Computed values

* Cr₂Te₃ in No. 148: r2SCAN+rVV10 average volume per atom 25 Å3/atom; vs measured: Cr2Te3 (P-31c): volume 24.27 Å³/atom (diffraction)
* BaPdCuSb2 in P4/nmm: DFT-r2SCAN average volume per atom 24 Å3/atom
* Pt₂Ba₃O₇ in No. 9: DFT-r2SCAN average volume per atom 16 Å3/atom
* AuRhBa₃ in No. 11: DFT-r2SCAN average volume per atom 37 Å3/atom
* Ti₁₀GeSb₆ in No. 162: DFT-r2SCAN average volume per atom 18 Å3/atom
* AcCaPH₂ in No. 63: DFT-r2SCAN average volume per atom 19 Å3/atom
* CuPdMn₂N in No. 123: DFT-r2SCAN average volume per atom 12 Å3/atom
* Ce₂BaRb₃S₆ in No. 12: r2SCAN+rVV10 average volume per atom 30 Å3/atom
* AgNi₃Sr₂Sb₄ in No. 115: DFT-r2SCAN average volume per atom 22 Å3/atom
* In₅Zn₂Hf₄ in No. 10: DFT-r2SCAN average volume per atom 20 Å3/atom
* Cu₂TeCl₂ in No. 2: r2SCAN+rVV10 average volume per atom 21 Å3/atom
* Zr6OsCl15 in Im-3m: r2SCAN+rVV10 average volume per atom 25 Å3/atom
* Co₂Sc₂Ge in No. 71: DFT-r2SCAN average volume per atom 16 Å3/atom
* Pu₂MgRb₂Se₆ in No. 12: r2SCAN+rVV10 average volume per atom 32 Å3/atom
* C15H13Cl3N3NdO in P-1: r2SCAN+rVV10 average volume per atom 11 Å3/atom
* Pt₄Mg₃Ge₄ in No. 71: DFT-r2SCAN average volume per atom 17 Å3/atom